Computed values

fluorite-type LaH2 [Fm-3m] by PW91 -> bulk modulus B 62 GPa; vs experiment: bulk modulus = 66.7 GPa (at room temperature, by high-pressure x-ray diffraction)
ZnSiS3 [R3c] by MACE-MPA-0 (machine-learned potential) -> second-order elastic constant C44 3.06 GPa
wurtzite InP [P63mc] by PBE0 -> theoretical energy band gap 2.0 eV; vs experiment: InP (P63mc): band gap = 1.42 eV (nanostructure, 300 K, photoluminescence)
Mn2Ta2O7 [Fd-3m], +1.6% biaxial strain in the (001) plane by hybrid DFT (HSE06) (remark: not the ground state) -> magnetic moment 0.9 μB/atom
YScO3 [R3c] by LAK (remark: doubtful: it includes the strain energy of another functional's geometry) -> formation energy -3.9 eV per atom
CsNaTe [P4/nmm] by DFT-PBE (remark: doubtful) -> lowest optical-branch frequency at the BZ center (negative for an imaginary mode) -71.38 1/cm
SnGeSi [P-3m1] by DFT-PBEsol -> a 4.151 Å, c 10.23 Å, volumetric mass density 4.773 g cm⁻³, average nearest-neighbour interatomic distance 2.466 Å, shortest Sn–neighbor distance in the first coordination shell 2.586 Å, longest center-to-vertex distance in the Sn coordination polyhedron 2.806 Å
V2Mg4O7 [Cmce] by PBE+U -> maximum local spin moment 1.840 μ_B
Mn4WVZr2 [R-3m] by AM05 -> average DOS within approximately ±0.2 eV of the Fermi level 0.634 states/eV per atom
CuPt-ordered GaInSb2 by DFT-PBE (remark: doubtful: it includes the strain energy of another functional's geometry) -> energy relative to the P-4m2 ordering 5.380 meV atom⁻¹
alpha2-trititanium aluminide, -1.5% biaxial strain in the (0001) plane by DFT (r2SCAN) -> lowest optical-branch frequency at the BZ center (negative for an imaginary mode) 157.3 1/cm
Pb2ZrTiO6 (PZT 50/50) [Pmm2], +0.5% biaxial strain in the (010) plane by DFT-PBEsol -> theoretical lowest direct band-gap energy E_dir 2.284 eV
TiKO3 [P4mm] by DFT (r2SCAN) -> a 3.661 Å, c 5.555 Å, volumetric mass density 3.010 g cm⁻³, average nearest-neighbour interatomic distance 2.020 Å
NiS2O5 [C2/c] by PBE+U -> V/N 13 A^3/atom
GaIn2Sb3Te9, 2D sheet by GLLB-SC -> conduction-band effective mass 0.25 m_e
FeSbAs [Pmn21], +1% biaxial strain in the (001) plane by PET-OMAD-S (machine-learned potential) -> V/N 17 A^3/atom
SnCr3O [P-4m2] by DFT (r2SCAN) -> average DOS within approximately ±0.4 eV of the Fermi level 0.550 states/eV per atom, maximum local spin moment 3.434 μ_B
Al6Ti2Nb [C222] by DFT (r2SCAN) -> volumetric mass density 3.881 g cm⁻³, average nearest-neighbour interatomic distance 2.709 Å, a 4.981 Å, b-axis lattice constant 8.637 Å, c 6.973 Å, Ti-site bond length averaged over the 10 nearest neighbours 2.813 Å
NaSbSeTe [P3m1] by DFT-PBEsol -> theoretical lowest direct band-gap energy E_dir 0.336 eV
SnCu2O4 [Fd-3m] by hybrid DFT (HSE06) -> theoretical energy band gap 0.0 eV
hexagonal close-packed ruthenium metal, +3% biaxial strain in the (10-10) plane by DFT-PBEsol -> V/N 14 A^3/atom; vs experiment: unstrained Ru (P63/mmc): volume = 13.55 Å³/atom (diffraction)
NaCdP [P63mc] by PET-OMAD-S (machine-learned potential) -> second-order elastic constant C44 8.23 GPa, VRH Poisson's ratio 0.254, polycrystalline longitudinal elastic wave velocity v_l 3.920 km s⁻¹, transverse sound velocity v_t of the polycrystalline aggregate 2.252 km s⁻¹, Debye temperature from elastic wave velocities 254.6 K
α-silicon nitride [P31c] by DFT-PBE -> V/N 11 A^3/atom; vs experiment: volume = 10.49 Å³/atom (diffraction)
cubic BTO [Pm-3m] by DFT-PBEsol -> bulk modulus B 180 GPa; vs experiment: bulk modulus = 200 GPa (cubic perovskite)
LuLa3O4Cl4 [I4mm] by DFT-PBE -> V/N 19 A^3/atom
YGa2 [P6/mmm] by BLYP -> V/N 22 A^3/atom; vs experiment: volume = 21.10 Å³/atom (diffraction)
Cs2ScInBr6 [Fm-3m] by DFT-PBEsol -> theoretical lowest direct band-gap energy E_dir 2.352 eV
Si3C2Ge [P3m1] by MACE-MPA-0 (machine-learned potential) (remark: without LO-TO splitting) -> highest-frequency Γ mode without LO–TO splitting 832 1/cm
CrNa3B2O6 [P21/c] by PBE+U -> V/N 11 A^3/atom
dhcp cobalt by r2SCAN+rVV10 -> average DOS within approximately ±0.2 eV of the Fermi level 0.691 states/eV per atom, avg. Fermi velocity v_F 4.031 10⁵ m/s, spin polarization ratio near the Fermi energy -64.28 %, maximum local spin moment 1.852 μ_B; vs experiment: Co (phase not stated): ordered moment = 1.71 μB (for Co, net of 3d and 4s parts, neutron diffraction)
diamond-cubic germanium [Fd-3m] by DFT-PBEsol (remark: doubtful) -> average DOS within approximately ±0.4 eV of the Fermi level 0.042 states/eV per atom
InNiCo2 [I4/mmm] by TPSS -> average DOS within approximately ±0.2 eV of the Fermi level 1.123 states/eV per atom, avg. Fermi velocity v_F 2.558 10⁵ m/s, spin polarization ratio near the Fermi energy -70.58 %, maximum local spin moment 1.410 μ_B